Compound, Symmetry, Case, Functional, Remark, Calculated minimum direct band gap [eV], expt.
LiYF4, P4/mmm, -, HSE06, -, 9.265, "LiYF4 (scheelite, I41/a): band gap 10.0 eV"
ZnIn2SnN4, I-4, -, r²SCANh, -, 0.723, -
SiO2, Ibam, -, rMS-RPBEl, -, 6.541, "SiO2 (P42/mnm): optical gap 8.75 eV (single crystal, 290 K, optical absorption threshold)"
I6Pb2Zn, P-31m, -, LDA, -, 2.249, -
AuO2Sc, P63/mmc, (0001) in-plane biaxial strain of +0.5%, HSE06, -, 3.014, -
MgS, P42/mnm, on the lattice of MgSe, SCAN, -, 3.416, -
CsLaSeTe, R3m, -, LDA, -, 2.057, -
ordered MgSn0.5Si0.5N2, I-42m, under an applied pressure of 8 GPa, PBEsol, -, 2.131, -
As2CsCu3K2, R-3m, under an applied pressure of 4 GPa, r²SCAN, -, 0.953, -
Cd2Pb2SeS3, C2, on the lattice of Cd2Hg2SeS3, HSE06, -, 1.483, -
GaIn3N6Sc2, P3m1, -, DSH, -, 2.567, -
ordered Ga0.625Sc0.375N, P3m1, -, evGW0@PBEsol, -, 3.370, -
GaIn2P3, I-4m2, under an applied pressure of 4 GPa, evGW@r²SCAN, -, 2.095, -
AlAs3Ga2, Cmc21, -, HISS, -, 2.108, -
ClO3Tl, R3m, -, LDA, -, 4.356, -
BaMg2S2Se, Immm, "ε_[001] = +3%, uniaxial", HSE06, -, 2.722, -
LuVN2, P63/mmc, on the lattice of LuNbN2, r²SCAN, doubtful: the gap is so narrow that the bands may be crossed or inverted, 0.367, -
AgCl4MgRb, I4mm, in the RbKMgCl4 lattice, HSE06, -, 4.511, -
C2HgN2, I-42d, under an applied pressure of 0.5 GPa, HSE06+D3(BJ), -, 6.382, -
ordered Mg0.25Hg0.25Zn0.5Se, R3m, in the MgHgZn2S4 lattice, mBJ, -, 1.789, -
ordered Mg0.5Zn0.5In2O4, F-43m, -, HSE06, -, 3.247, -
HfO4Sr2, Pbam, -, r²SCAN+D3(BJ)-ATM, -, 3.974, -
N4Ta2Zn, Fd-3m, -, LDA, -, 0.182, -
GeInSbSe, P3m1, in the GeGaSbSe lattice, TPSSh, -, 0.759, -